DFT-r2SCAN gives a (0 1 0) slab of CaZr5N6 (C2/m, monoclinic) (4.9-Å-thick slab) (remark: doubtful) a DOS near EF (about ±0.2 eV) of 0.349 states/eV per atom.
DFT-r2SCAN gives Mo2RuNi (I4/mmm, tetragonal) a lattice constant a of 3.802 Å, a c of 7.599 Å, a volumetric mass density of 10.63 g/cm3, an average nearest-neighbour interatomic distance of 2.688 Å and a shortest interatomic distance of 2.688 Å.
DFT-r2SCAN predicts that B20 RuGe (P2_13, cubic) has a lattice constant a of 4.854 Å. Experiment gives it a = 4.847 Å (X-ray diffraction).
DFT-HSE06 predicts that SrMg5Se5S (Cm, monoclinic) has a computed energy band gap of 3.14 eV.